{"compound": "SnSiO4", "space_group": "Cmmm", "method": "GLLB-SC", "calculated bandgap energy [eV]": 4.49}
{"compound": "orthorhombic Hf1 N4 Ti1 Zr2", "space_group": "Pmm2", "system": "-1% biaxial strain in the (001) plane", "method": "DFT-PBEsol", "calculated bandgap energy [eV]": 0.00}
{"compound": "trigonal Cd3 S2 Se1", "space_group": "P3m1", "system": "-1.5% biaxial strain in the (0001) plane", "method": "PBE0@PBE", "calculated bandgap energy [eV]": 2.14}
{"compound": "rhombohedral magnesium metagermanate (MgGeO3)", "space_group": "R32", "method": "DFT-r2SCAN", "calculated bandgap energy [eV]": 3.81, "measured": "MgGeO3 (Pbca): optical gap = 5.68 eV (polycrystal, 295 K, diffuse reflectance)"}
{"compound": "zinc-blende SnGe", "system": "+2.25% shear strain between [110] and [001]", "method": "LAK", "calculated bandgap energy [eV]": 0.00}
{"compound": "monoclinic Hf1 Mo2 O8 Ti1", "space_group": "P2/m", "method": "DFT-HSE06", "calculated bandgap energy [eV]": 0.00}
{"compound": "ideal β-cristobalite germanium dioxide", "method": "optB88-vdW", "calculated bandgap energy [eV]": 2.50, "measured": "GeO2 (rutile, P42/mnm): band gap = 4.68 eV (10 K, optical absorption)"}
{"compound": "SiO2", "space_group": "P6222", "method": "HSE06@PBE", "calculated bandgap energy [eV]": 7.53, "measured": "SiO2 (amorphous): band gap = 9.1 eV"}
{"compound": "trigonal Cd4 Hg2 S1 Se5", "space_group": "P3m1", "system": "+1.6% biaxial strain in the (11-20) plane", "method": "DFT (LDA)", "calculated bandgap energy [eV]": 0.00}
{"compound": "orthorhombic As2 Ga3 P1", "space_group": "Imm2", "method": "DFT (LDA)", "calculated bandgap energy [eV]": 0.82}
{"compound": "Ga3AsSb2", "space_group": "I-4m2", "method": "PBEsol0", "calculated bandgap energy [eV]": 1.25}
{"compound": "trigonal Ga4 In4 S1 Se7", "space_group": "P3m1", "method": "rSCAN", "calculated bandgap energy [eV]": 0.92}
{"compound": "tetragonal La1 Na1 O4 V1", "space_group": "I4mm", "system": "spins alternating (101) planes", "method": "DFT-PBE", "calculated bandgap energy [eV]": 0.00}
{"compound": "VCoSi", "space_group": "F-43m", "system": "-2% biaxial strain in the (001) plane", "method": "GW (G0W0 from PBEsol)", "calculated bandgap energy [eV]": 0.72}
{"compound": "cubic GeTe", "space_group": "Fm-3m", "method": "DFT-HSE06", "calculated bandgap energy [eV]": 0.51, "measured": "GeTe (amorphous): optical gap = 0.5 eV (300 K, photon energy where absorption coefficient is 100 cm-1, optical absorption)"}
{"compound": "TiCuAl", "space_group": "I4mm", "system": "on the lattice of NiCuAl", "method": "DFT-PBEsol", "calculated bandgap energy [eV]": 0.00}